Calculated properties

B2NP in R3m, (11-20) face, 4.3 Å thick film / SevenNet-0 (machine-learned potential) / specific surface energy: 0.48 J/m^2
nickel dibromide in R-3m, ultrathin sheet, 4 layers thick / MACE-MPA-0+D3(BJ) (machine-learned potential) / energy of cleavage: 0.29 J/m^2
lanthanum silver oxysulfide in P4/nmm, (100) face, 8.2 Å thick film / MACE-MPA-0 (machine-learned potential) / specific surface energy: 0.79 J/m^2
Pt3CrSe8 in P2/m, ultrathin sheet, 2 layers thick / LDA / work function φ: 5.53 eV
chromium gallium carbide MAX phase in P63/mmc, neutral gallium vacancy, vs. pure elements, 32 atoms/cell / r2SCAN (remark: doubtful: it includes the strain energy of another functional's geometry) / formation energy E_f: 1.72 eV
monoclinic GaTe in C2/m, sheet, 1 layer / SevenNet-0+D3(BJ) (machine-learned potential) / energy of cleavage: 0.31 J/m^2
potassium wolframate in C2/m, neutral tungsten vacancy, 28 atoms per supercell / PBEsol / total magnetic moment per cell: 6 μ_B / highest spin magnetic moment among all atomic sites: 1.373 μ_B
Al2CS in R3m, (11-20) face, 6.9 Å thick film / HSEsol / ionisation energy: 5.38 eV
bismuth oxyselenide in I4/mmm, (101) face, 7.4 Å thick film / PET-OMat-S (machine-learned potential) / specific surface energy: 0.35 J/m^2
lithium metatantalate in Cmcm / PBE / volume: 14.5 Å3/atom; vs expt.: LiTaO3 (R3c): volume 10.57 Å³/atom (293 K, diffraction)
orthorhombic lanthanum scandium oxide / SevenNet-l3i5 (machine-learned potential) / formation energy: -3.54 eV atom⁻¹
Nb3Ta2CN4 in P3m1, oxygen substitutional on carbon, substituted fraction x = 1/4 / PBE (remark: doubtful) / density of states within about 0.4 eV of the Fermi energy: 0.209 states/eV per atom
ordered Zr0.5Ti0.5S2 in P-3m1, neutral titanium vacancy, 24 atoms per supercell / PBE+D3(BJ) / average outward displacement of the defect's nearest neighbors: -0.018 Å / maximum host-atom displacement: 0.100 Å
ordered Hf0.75Zr0.25O2 in I-42m, bismuth substitutional on hafnium (site 1 of 2), substituted fraction x = 1/6 / PW91 / total magnetic moment per cell: 0.959 μ_B / highest spin magnetic moment among all atomic sites: 0.157 μ_B
GeSi2C2Sn in I-4m2, antimony substitutional on tin, substituted fraction x = 1/5 / PBE / substitution energy E_sub: 1.07 eV
Si3CGe2 in Cm, nitrogen substitutional on carbon (site 2 of 2), substituted fraction x = 1/6 / PBEsol / substitution energy E_sub: -1.62 eV